Computed values

Mg2ZnO3 [P4_2/mmc, no. 131] was studied in SCAN0, where its calculated maximum bandgap in the neighbourhood of the Fermi energy equals 4.576 eV and its calculated energy gap between occupied and unoccupied states equals 4.576 eV. Within AM05, Cd on the In site (CdIn) in Zn2InAl3O8 [R-3m, no. 166] (1 in 4) is found to have a calculated maximum bandgap in the neighbourhood of the Fermi energy of 2.408 eV and a calculated energy gap between occupied and unoccupied states of 0.000 eV. Within mTASK, Te on the S site (TeS) in BiGaO2S [P4mm, no. 99] (1 in 6) is found to have a calculated maximum bandgap in the neighbourhood of the Fermi energy of 2.218 eV and a calculated energy gap between occupied and unoccupied states of 2.218 eV. As measured, undoped Na2ZnGe2S6 (Cc) has a band gap of 3.25 eV. Within DD-r2SCANH, Li on the Na site (LiNa) (6-fold site) in Na2ZnGe2S6 [Cc, no. 9] (1 in 8) is found to have a calculated maximum bandgap in the neighbourhood of the Fermi energy of 4.251 eV and a calculated energy gap between occupied and unoccupied states of 4.251 eV. Within r2SCAN+rVV10, Ag substituting for Pd in KNaPdSe2 [Cmc21] (1 in 6) is found to have a calculated maximum bandgap in the neighbourhood of the Fermi energy of 0.503 eV and a calculated energy gap between occupied and unoccupied states of 0.314 eV. Experimentally, MgGeO3 (Pbca) has an optical gap of 5.68 eV (polycrystal, 295 K, diffuse reflectance). post-perovskite MgGeO3 [Cmcm] was studied in PBEsol, where its calculated maximum bandgap in the neighbourhood of the Fermi energy equals 2.770 eV and its calculated energy gap between occupied and unoccupied states equals 2.770 eV. Within GW (G0W0@r2SCAN), RbMgBi [P4/nmm, no. 129] is found to have a calculated maximum bandgap in the neighbourhood of the Fermi energy of 0.863 eV and a calculated energy gap between occupied and unoccupied states of 0.863 eV. Mo2CrS2Se4 [P3m1] was studied in CAM-B3LYP (remark: not the ground state; doubtful), where its calculated maximum bandgap in the neighbourhood of the Fermi energy equals 0.422 eV and its calculated energy gap between occupied and unoccupied states equals 0.422 eV. Na3NbSe4 [I-43m, no. 217] was studied in HSE06, where its calculated maximum bandgap in the neighbourhood of the Fermi energy equals 2.042 eV and its calculated energy gap between occupied and unoccupied states equals 2.042 eV. When undoped ZnO (zinc blende, F-43m) is measured, the band gap is 3.27 eV. Within HSE06, Cd on the Zn site (CdZn) in zinc-blende ZnO (1 in 16) is found to have a calculated maximum bandgap in the neighbourhood of the Fermi energy of 2.261 eV and a calculated energy gap between occupied and unoccupied states of 2.261 eV. Within HISS, Ge on the Sb site (GeSb) in SbSeCl [R-3m, no. 166] (1 in 8) is found to have a calculated maximum bandgap in the neighbourhood of the Fermi energy of 0.539 eV, a calculated energy gap between occupied and unoccupied states of 0.361 eV, a total spin magnetic moment of the cell of 1 μB and a largest atomic spin magnetic moment of 0.205 μB. Within HSE06, a neutral vacancy on the I sublattice (VI) in a sheet of CdI2 (36-atom cell) is found to have a calculated maximum bandgap in the neighbourhood of the Fermi energy of 3.306 eV and a calculated energy gap between occupied and unoccupied states of 0.000 eV.